compound & space group & case & functional & remark & result & expt. \\
\hline
ZrBeSi & #194 & +0.75% isotropic strain within the (10-10) plane & revTPSS & - & strain energy 1.502 meV per atom; mean biaxial stress (tension positive) 2.356 GPa & - \\
Ta & Im-3m & - & WC & - & single-crystal elastic constant C44 78.67 GPa; Voigt-Reuss-Hill Poisson ratio ν_VRH 0.349; polycrystalline longitudinal sound velocity 4.219 km/s; transverse sound velocity vt of the polycrystalline aggregate 2.033 km/s; ΘD (elastic) 260.7 K & C44 81.82 GPa (single crystal, 300 K), Poisson's ratio 0.35 (annealed), longitudinal speed of sound 4.1 km/s (polycrystal, 293 K), transverse speed of sound 2.09 km/s, Debye temperature 231 K (calorimetric, low-temperature limit, normal state) \\
Hf3VS8 & #164 & -2% isotropic strain within the (0001) plane & HSE03 & - & net spin moment 0.08 μB per atom & - \\
CoAgNi & #156 & uniaxial strain ∥ [0001]: -2.25%, transverse dimensions constant & rev-vdW-DF2 & doubtful & net spin moment 0.00 μB per atom & - \\
WPtSe4 & #10 & - & rVV10 & - & crystal density 8.511 g/cm3; nearest-neighbor distance averaged over all atoms 2.572 Å; unit-cell edge length a 5.651 Å; b-axis length 3.615 Å; c lattice constant 6.639 Å; cell angle beta (conventional cell) 91.74 ° & - \\
SnSi5C6 & #146 & -2.25% axial strain in the [1-100] direction & PBE & - & mean lateral strain ε_lat 0.345 % & - \\
Y3Sc2BN6 & #10 & - & LDA & doubtful: it includes the strain energy of another functional's geometry & E_form -1.43 eV per atom & - \\
TaNb2W3 & C2/m & - & r²SCAN & - & E_form -0.07 eV per atom & - \\
MnPS3 & - & free-standing 2D crystal, in the MnPSe3 lattice & rSCAN & - & maximum local spin moment 4.334 μB & - \\
TiVO4 & #14 & -1.5% isotropic strain within the (001) plane & PET-OMat-S (machine-learned potential) & - & strain energy 5.615 meV per atom; mean biaxial stress (tension positive) -5.745 GPa & - \\
YLuSi2O7 & #12 & -1.5% biaxial strain parallel to (100), zero out-of-plane strain & r²SCAN & - & nearest-neighbor distance averaged over all atoms 1.725 Å; minimum distance from Y to its nearest neighbors 2.213 Å; distance from yttrium to the furthest atom in its first coordination sphere 2.301 Å & - \\
SnPTe3 & C2/m & - & PBE+D2 & doubtful & near-Fermi-level density of states (DOS, window half-width ≈ 0.2 eV) 0.183 states/eV per atom & - \\
CdMg4O5 & #119 & +1.6% isotropic strain within the (001) plane & PBEsol & - & strain energy 1.421 meV per atom; mean biaxial stress (tension positive) 1.031 GPa & - \\
Sc2InGaO6 & #146 & +1.5% axial strain in the [1-100] direction & PBEsol & - & electron effective mass m* 0.42 m₀ & - \\
MgZnTi2O6 & #146 & - & PBE & - & E_form -2.64 eV per atom & - \\
GaN & - & - & PBEsol & - & atomic volume 11.4 Å³ per atom & volume 11.52 Å³/atom (diffraction) \\